crystal & space group & system & method & remark & formation energy from the elements [eV/atom] & experimental value \\
\hline
CdCl₂ (cadmium(II) chloride) & R3̄m, rhombohedral & - & rev-vdW-DF2 & - & -1.23 & formation enthalpy -389 kJ/mol (298 K) \\
hafnium ruthenium bismuth phosphide Hf₃Ru₃BiP₂ & P6̄, hexagonal & - & DFT (LDA) & - & -0.77 & - \\
WSSe & R3m, rhombohedral & 2D sheet, layer number N = 1 & PBE+D3(BJ) & - & -0.63 & - \\
Ga₃Te₂Se & Cm, monoclinic & - & DFT (LDA) & doubtful: it includes the strain energy of another functional's geometry & -0.38 & - \\
Mg₃CdSSeTe₂ & Pmm2, orthorhombic & - & PET-MAD-S 1.6+D3(BJ) (machine-learned potential) & - & -1.13 & - \\
α-AuTi₃ & Pm3̄m, cubic & - & DFT (PBE) & - & -0.25 & - \\
ThCr2Si2-type LaNi₂As₂ & - & - & DFT (r2SCAN) & - & -0.92 & - \\
lanthanum yttrium oxide La₄Y₂O₉ & C2/m, monoclinic & - & SevenNet-l3i5 (machine-learned potential) & - & -3.44 & - \\
ZrTiO₄ (zirconium titanate) & Pmma, orthorhombic & - & DFT (PBEsol) & - & -3.32 & ZrTiO4 (orthorhombic alpha-PbO2 type, disordered, Pbcn): formation enthalpy -2015 kJ/mol (powder, 298 K, oxide-melt solution calorimetry with tabulated oxide enthalpies) \\
AlB3N2As2 & Imm2 & - & PET-OMat-S (machine-learned potential) & doubtful: it relaxed to a cell whose proportions differ from the given one's by over 8% & -0.02 & - \\
luzonite AlGa₃As₄ & P4̄3m, cubic & - & DFT (PBEsol) & doubtful: it includes the strain energy of another functional's geometry & -0.34 & - \\
rock-salt SrS & Fm-3m & - & DFT (LDA) & - & -2.32 & formation enthalpy -472.4 kJ/mol, or -2.448 eV/atom (298 K) \\